| compound | symmetry | case | functional | remark | energy of formation [eV/atom] | observed |
|---|---|---|---|---|---|---|
| Hf3Ta2Nb2N7 | R3m | - | DFT (LDA) | doubtful: it includes the strain energy of another functional's geometry | -1.95 | - |
| ordered CoSi0.25Ge0.75 | R3 | - | SevenNet-l3i5 (machine-learned potential) | - | -0.33 | - |
| V2RuFe | P4/mmm | - | DFT-PBE | - | -0.21 | - |
| Zn2Ga2S5 | P-3m1 | - | MACE-MPA-0 (machine-learned potential) | doubtful: it includes the strain energy of another functional's geometry | -0.51 | - |
| CSi9 | R3m | - | SCAN | doubtful: it includes the strain energy of another functional's geometry | 0.19 | - |
| MoReSe4 | - | two-dimensional crystal | DFT-PBEsol | - | -0.42 | - |
| BaY2Zr | P-6m2 | - | DFT-PBE | - | 0.23 | - |
| ScY2Al2N5 | C2/m | - | DFT-PBEsol | doubtful: it includes the strain energy of another functional's geometry | -1.49 | - |
| ordered Mg0.5Cd0.5Te | I-42d | - | SevenNet-l3i5+D3(BJ) (machine-learned potential) | - | -0.59 | - |
| Sn2AlTaO6 | P4/mmm | - | DFT (LDA) | - | -2.51 | - |
| GaAl2N3 | Cm | Cm chemical order, 39% hetero-pairs | LAK | doubtful: it includes the strain energy of another functional's geometry | -1.30 | - |
| WZrTi2Si8 | Amm2 | - | r2SCAN+SOC | doubtful: it includes the strain energy of another functional's geometry | -0.39 | - |
| HfSnGeSiO8 | P2 | - | DFT-PBEsol | - | -2.46 | - |
| NaBaLaTeO6 | F-43m | - | r2SCAN+D4 | - | -2.54 | - |
| VAlB4 | Pmmm | - | LAK | - | -0.36 | - |
| Ta2Cl | C2/m | - | DFT-PBEsol | - | -0.11 | - |
| ScIrSb | P-62m | - | DFT-r2SCAN | - | -0.84 | - |
| Sb4O3S3 | C2 | - | MACE-MPA-0+D3(BJ) (machine-learned potential) | - | -0.85 | - |
| monoclinic In2Ge2O7 | - | - | DFT-r2SCAN | doubtful: it includes the strain energy of another functional's geometry | -1.82 | - |
| Ga3PAsSb | Imm2 | - | revPBE | - | -0.28 | - |
| CuSnO2 | P4mm | - | vdW-DF-cx | doubtful: it relaxed to a cell whose proportions differ from the given one's by over 8% | -0.96 | - |
| GaN | - | - | PBE+D3 | doubtful: it includes the strain energy of another functional's geometry | -0.54 | formation enthalpy = -160 kJ/mol |
| NaHgP | P63mc | - | DFT-PBEsol | - | -0.19 | - |
| ScBi2FeO6 | R3 | - | LAK | doubtful: it includes the strain energy of another functional's geometry | -2.11 | - |
| InBAs2 | R3m | - | DFT-r2SCAN | - | 0.16 | - |
| SrZnAsI | Pmm2 | - | DFT-PBE | doubtful: it includes the strain energy of another functional's geometry | -0.75 | - |
| PdCo3Ge2Si2 | Pm | - | DFT-PBE | - | -0.38 | - |
| SiO2 | C2 | - | MACE-MPA-0 (machine-learned potential) | - | -2.91 | SiO2 (P3221): formation enthalpy = -910.6 kJ/mol, or -3.146 eV/atom (298.15 K, CODATA key value) |
| ScY2AlO6 | R3 | - | SevenNet-l3i5 (machine-learned potential) | - | -3.31 | - |
| ordered Hf0.75Zr0.25S2 | I-42m | - | DFT-PBE | doubtful: it includes the strain energy of another functional's geometry | -1.49 | - |
| Sr2PbTiO6 | P4/mmm | - | SevenNet-0 (machine-learned potential) | - | -2.38 | - |
| Mg5Au | R32 | - | DFT-PBE | - | -0.20 | - |